Computed values

Formula; Space group; expt.; Functional; Bulk modulus [GPa]
cryolite-type YNa3F6; -; -; PET-MAD-S 1.6 (machine-learned potential); 40
Mn2TeSe; P3m1; -; MACE-MPA-0 (machine-learned potential); 39
2H-Si; -; Si (diamond structure, Fd-3m): bulk modulus 102 GPa (single crystal); PET-MAD-S 1.6 (machine-learned potential); 87
aluminum indium gallium oxide Al2InGaO6; R3; -; MACE-MPA-0+D3(BJ) (machine-learned potential); 207
aluminum nitride AlN; P63/mmc; AlN (wurtzite, P63mc): bulk modulus 210 GPa (derived from measured elastic constants); PET-OMat-S+D3(BJ) (machine-learned potential); 252
rhombohedral Sb2Se3; R-3m; Sb2Se3 (Pnma): bulk modulus 30 GPa (powder, pressure-volume equation of state); PET-OMat-S+D3(BJ) (machine-learned potential); 40
Cd2SeTe; P-4m2; -; bond-order (force field); 44
ZrCoAs; F-43m; -; DFT (PBE); 152
Ga6PAs5; P3m1; -; SevenNet-l3i5 (machine-learned potential); 62
TaNb2P3; P-3m1; -; MACE-MPA-0 (machine-learned potential); 158
face-centered cubic Ni; -; bulk modulus 186 GPa (isothermal); DFT (PBEsol); 228
barium scandium bismuth oxide Ba2ScBiO6; P4/mmm; -; MACE-MPA-0 (machine-learned potential); 107